Formula & Symmetry & System & Method & Remark & Result & experiment \\
\hline
orthorhombic Ga2IrBa & Cmcm & - & DFT-PBEsol & doubtful & density of states within about 0.2 eV of the Fermi energy 0.511 states/eV per atom & - \\
cubic antiperovskite SnBa3O & - & 2 GPa & DFT-PBEsol & - & volume 30 Å³ per atom & SnBa3O (Pm-3m) at ambient pressure: volume = 32.34 Å³/atom (diffraction) \\
CuGeSiP3 & Cm & Cm order with 57% unlike pairs & DFT-PBEsol & - & density of states within about 0.4 eV of the Fermi energy 0.209 states/eV per atom; E_rel (reference: Cm ordering, 71% unlike pairs) 42.73 meV per atom & - \\
Sr2Ni4Mg3Zn3 & Cmmm & - & LDA (VWN) & - & density of states within about 0.4 eV of the Fermi energy 0.500 states/eV per atom & - \\
AtBr2Cl & Cmc21 & - & DFT (LDA) & doubtful: it relaxed to a cell whose proportions differ from the given one's by over 8% & hole effective mass (harmonic mean over directions) 1.169 m_0 & - \\
LiCuSO4 & I-4 & - & vdW-DF & without LO-TO splitting & highest-frequency Γ mode without LO–TO splitting 957 cm^-1 & - \\
hexagonal InCoLa3S7 & P6_3 & ferromagnetically ordered & DFT-PBEsol & - & length of lattice vector a 9.922 angstrom; unit-cell parameter c 6.253 angstrom; mass density 5.077 g/cm3; mean NN distance 2.512 angstrom & InCoLa3S7 (P63): a = 10.131, c = 6.276 Å (173 K, diffraction) \\
LuScCu2O2Se2 & P4mm & - & SevenNet-0+D3(BJ) (machine-learned potential) & - & formation enthalpy -2.0 eV per atom & - \\
trigonal Zn3Cd3Se5Te & P3m1 & - & DFT-r2SCAN & - & length of lattice vector a 4.214 angstrom; unit-cell parameter c 20.87 angstrom; mass density 5.461 g/cm3; mean NN distance 2.533 angstrom & - \\
monoclinic PbRuLaSi & P2_1/m & - & DFT-PBEsol & - & volume 22 Å³ per atom & - \\
FeCoPtNi & Pmmm & +1% biaxial strain in the (001) plane, other dimensions held & DFT-r2SCAN & doubtful & mean magnitude of the group velocity on the Fermi surface 4.614 10⁵ m/s & - \\
monoclinic TiMg8Si3S16 & Pm & - & GW (G₀W₀@r2SCAN) & - & theoretical band-gap energy 4.0 eV & - \\
rhombohedral In4NPSb2 & R3m & (0001) plane strained biaxially by +1.5% & DFT-PBEsol & - & density of states within about 0.2 eV of the Fermi energy 0.157 states/eV per atom; E_strained − E_unstrained 3.001 meV per atom; ⟨σ∥⟩ (tension positive) 1.251 GPa & - \\
monoclinic AgCaAsS4 & C2 & - & DFT (LDA) & doubtful: it includes the strain energy of another functional's geometry & formation enthalpy -0.6 eV per atom & - \\
orthorhombic Ga2InPd2RuMg3 & Amm2 & - & AM05 & - & density of states within about 0.2 eV of the Fermi energy 0.356 states/eV per atom & - \\
monoclinic C6H8N2O2 & P2_1/c & 4.5 GPa & r2SCAN+D3(BJ) & - & volume 7 Å³ per atom & C6H8N2O2 (P21/c) at ambient pressure: volume = 9.13 Å³/atom (100 K, diffraction) \\